DFT results

gamma-Y2Si2O7 [P21/c] by MACE-MPA-0 (machine-learned potential) => bulk modulus K 126 GPa; vs observed: bulk modulus 112 GPa (γ, ceramic)
V₃HfO₈ [Immm] by MACE-MPA-0 (machine-learned potential) => bulk modulus K 217 GPa
Hf₂YKO₆ [P4/mmm] by SevenNet-0 (machine-learned potential) => bulk modulus K 170 GPa
TaTi₂ [P3m1] by PET-MAD-S 1.6 (machine-learned potential) => bulk modulus K 122 GPa
ZrGeSi₂O₈ [C2/m] by SevenNet-0 (machine-learned potential) => bulk modulus K 229 GPa
wurtzite CdSe by MACE-MPA-0 (machine-learned potential) => bulk modulus K 39 GPa; vs observed: bulk modulus 54 GPa (polycrystal, 298 K)
Zn₄CdS₅ [R3m] by PET-OMAD-S (machine-learned potential) => bulk modulus K 71 GPa
InGa2N3 [I-4m2] by PET-OMat-S (machine-learned potential) => bulk modulus K 147 GPa
LaN [Fm-3m], on the lattice of LaO by DFT-PBEsol => bulk modulus K 175 GPa; vs observed: LaN (Fm-3m): bulk modulus 135.5 GPa (powder, high-pressure XRD)
CuGaAsBr [I212121] by PET-MAD-S 1.6 (machine-learned potential) => bulk modulus K 45 GPa
Cd3In [Pm-3m] by DFT-PBE => bulk modulus K 38 GPa
InB3P4 [P-43m] by PET-MAD-S 1.6 (machine-learned potential) => bulk modulus K 130 GPa